According to MVS, titanium-site zirconium (Zr_Ti) (site 1 of 2) in hexagonal barium titanium oxide (substituted fraction x = 1/6) has a calculated widest band gap in the vicinity of the Fermi level of 2.427 eV and a calculated gap between the highest occupied and lowest unoccupied levels of 2.427 eV. When BaTiO3 (perovskite) is measured, the band gap is 3.2 eV (approximate, undoped).
According to HSE06, Ge7Si4Sn [Pm] has a calculated widest band gap in the vicinity of the Fermi level of 0.666 eV and a calculated gap between the highest occupied and lowest unoccupied levels of 0.666 eV.
At the LDA+SOC level, BrCl5Cs2Ni [I4mm] shows a calculated widest band gap in the vicinity of the Fermi level of 4.201 eV and a calculated gap between the highest occupied and lowest unoccupied levels of 0.357 eV.
According to HSE06, a neutral phosphorus vacancy defect (Vac_P) (site 1 of 4) in Ga5InP6 [R3] (24 atoms per supercell) has a calculated widest band gap in the vicinity of the Fermi level of 0.802 eV and a calculated gap between the highest occupied and lowest unoccupied levels of 0.000 eV.
According to LAK, As7GaIn6 [P1] has a calculated widest band gap in the vicinity of the Fermi level of 0.633 eV and a calculated gap between the highest occupied and lowest unoccupied levels of 0.633 eV.
According to HSE06, Cd4Zn4SeO7 [R3m] (far pair) has a calculated widest band gap in the vicinity of the Fermi level of 0.499 eV and a calculated gap between the highest occupied and lowest unoccupied levels of 0.499 eV.
According to TASK, a neutral selenium vacancy defect (Vac_Se) (next to 1 Ga and 3 Rh) in a sheet of GaRhSe3 (20 atoms per supercell) has a calculated widest band gap in the vicinity of the Fermi level of 0.896 eV and a calculated gap between the highest occupied and lowest unoccupied levels of 0.896 eV.
At the HSE06 level, In5GaP4As2 [P-4m2] shows a calculated widest band gap in the vicinity of the Fermi level of 1.044 eV and a calculated gap between the highest occupied and lowest unoccupied levels of 1.044 eV.
At the HSE06 level, germanium-site indium (In_Ge) in hafnium germanate [I41/amd] (substituted fraction x = 1/8) shows a calculated widest band gap in the vicinity of the Fermi level of 5.400 eV, a total magnetic moment per cell of 1 Bohr magnetons and a maximum atom-resolved spin moment of 0.163 Bohr magnetons.
At the BLYP level, oxygen-site phosphorus (P_O) (next to 5 Li and 1 Nb) in cation-ordered rock-salt lithium orthoniobate (substituted fraction x = 1/16) (remark: doubtful) shows a calculated widest band gap in the vicinity of the Fermi level of 1.256 eV.
According to optPBE-vdW, titanium trisulfide [P21/m] has a calculated widest band gap in the vicinity of the Fermi level of 0.306 eV and a calculated gap between the highest occupied and lowest unoccupied levels of 0.306 eV. As measured, it has a band gap of 1.3 eV.
According to HSE06, hafnium-site magnesium (Mg_Hf) in hafnium triselenide [P21/m] (25% Mg substitution) has a calculated widest band gap in the vicinity of the Fermi level of 0.923 eV and a calculated gap between the highest occupied and lowest unoccupied levels of 0.923 eV. Experimentally, undoped HfSe3 (P21/m) has a band gap of 1.02 eV.
At the HSE06 level, Na substituting for Cu (site 2 of 2) in kesterite Cu2ZnSnSe4 [I-4] (1 in 10) shows a calculated widest band gap in the vicinity of the Fermi level of 0.985 eV and a calculated gap between the highest occupied and lowest unoccupied levels of 0.985 eV. As measured, undoped Cu2ZnSnSe4 (I-4) has a band gap of 1.0 eV.
According to PBEsol, AsGa2In4P5 [Cm] has a calculated widest band gap in the vicinity of the Fermi level of 0.585 eV and a calculated gap between the highest occupied and lowest unoccupied levels of 0.585 eV.
According to HSE06, a neutral hydrogen vacancy defect (Vac_H) in CrH6Sc2 [Fm-3m] (36 atoms per supercell) has a calculated widest band gap in the vicinity of the Fermi level of 1.312 eV, a calculated gap between the highest occupied and lowest unoccupied levels of 1.312 eV and a total magnetic moment per cell of 1 Bohr magnetons.
At the HSE06 level, magnesium-site vanadium (4-fold site) in Mg3Nb6O11 [P-3m1] (substituted fraction x = 1/6) (remark: doubtful: the moment doesn't fit the electron count, so bands are partly filled on this k-mesh) shows a calculated widest band gap in the vicinity of the Fermi level of 0.595 eV, a calculated gap between the highest occupied and lowest unoccupied levels of 0.000 eV, a total magnetic moment per cell of 1.5 Bohr magnetons and a maximum atom-resolved spin moment of 1.831 Bohr magnetons.